Simulation summary

| compound | space group | case | experimental value | theory | remark | result |
|---|---|---|---|---|---|---|
| Hf1 S3 Se5 Zr3 | Cm, monoclinic | at 4 GPa | - | r²SCAN+D3(BJ) | - | volume per atom 22 Å³ per atom |
| Bi1 Cu3 Te4 | P4̄3m, cubic | - | - | rev-vdW-DF2 | - | near-Fermi-level density of states (DOS, window half-width ≈ 0.2 eV) 0.621 states/eV per atom |
| C12 O12 Ru4 S4 | I4̄3m, cubic | at 4.5 GPa | - | r²SCAN+rVV10 | - | unit-cell parameter a 9.508 Å; calculated density 3.356 g/cm^3; nearest-neighbor distance averaged over all atoms 1.397 Å; volume change -13.50 % |
| Ag3 Ca4 Ge1 | R3̄m, rhombohedral | +1.6% axial strain along [112̄0] at fixed cross-section | - | DFT (r2SCAN) | - | calculated VBM–CBM gap 0.0 eV |
| Co3 Cr2 | I4/mmm, tetragonal | - | - | DFT (r2SCAN) | doubtful | volume per atom 11 Å³ per atom |
| Fe1 Li1 O3 | R3̄, rhombohedral | - | - | LAK | - | calculated direct gap Eg,dir 1.680 eV |
| N4 U1 W1 | P4/mmm, tetragonal | under biaxial strain of +0.5% in the (001) plane | - | HSE12 | - | near-Fermi-level density of states (DOS, window half-width ≈ 0.2 eV) 0.089 states/eV per atom; energy difference ΔE with respect to the unstrained lattice 1.295 meV per atom; mean in-plane stress (negative in compression) 3.894 GPa |
| Sc5FePd4 | P4/mmm | - | - | SevenNet-l3i5 (machine-learned potential) | - | Hill-averaged shear modulus GH 17.05 GPa; Young's modulus E in the Hill approximation 48.74 GPa; elastic tensor component C11 141.1 GPa; elastic tensor component C12 97.61 GPa; elastic tensor component C13 103.3 GPa; elastic tensor component C33 152.4 GPa |
| Cd1 Mg1 Pb2 Se6 Sn2 | C2, monoclinic | - | - | DFT (r2SCAN) | - | ΔEf -0.7 eV per atom |
| Sb2 Ta1 Ti5 | P4̄m2, tetragonal | +2% uniaxial strain parallel to [001] | - | DFT (r2SCAN) | - | calculated VBM–CBM gap 0.0 eV |
| LaPdSi2 | Cmcm | +2.25% biaxial strain in the (001) plane | - | HISS+SOC | - | calculated VBM–CBM gap 0.0 eV |
| Ir8 Ni1 | I4/mmm, tetragonal | +1.5% axial strain along [100] at fixed cross-section | - | HSEsol+SOC | - | near-Fermi-level density of states (DOS, window half-width ≈ 0.2 eV) 0.868 states/eV per atom |
| Cu2ZnBr2I2 | P1 | - | - | DFT (PBEsol) | - | calculated density 5.297 g/cm^3; nearest-neighbor distance averaged over all atoms 2.472 Å; unit-cell parameter a 5.648 Å; unit-cell parameter b 5.771 Å; unit-cell edge length c 7.014 Å; ⟨d⟩ from the Cu site to its 4 NNs 2.499 Å |
| Ga1 Nb1 O4 | Pnc2, orthorhombic | - | - | DFT (PBEsol) | - | hole effective mass mh* harmonically averaged over directions 2.075 mₑ; Hill-averaged shear modulus GH 69.29 GPa; Young's modulus E in the Hill approximation 185.2 GPa; Voigt-Reuss-Hill Poisson ratio ν_VRH 0.337; polycrystalline P-wave velocity 6.902 km s⁻¹ |
| C14H8S2 | P21/c | - | a = 11.809, b = 5.854, c = 7.96 Å (single crystal, 123 K, single-crystal X-ray diffraction, on the paper's own axes) | r²SCAN+D3(BJ) | - | unit-cell parameter a 11.65 Å; unit-cell parameter b 5.852 Å; calculated density 1.544 g/cm^3; nearest-neighbor distance averaged over all atoms 1.214 Å; angle β between the conventional lattice vectors a and c 105.3 ° |
| Sb2 Se1 Sr4 | I4/mmm, tetragonal | - | - | hybrid DFT (HSE06) | - | calculated direct gap Eg,dir 1.171 eV; hole effective mass mh* harmonically averaged over directions 0.305 mₑ |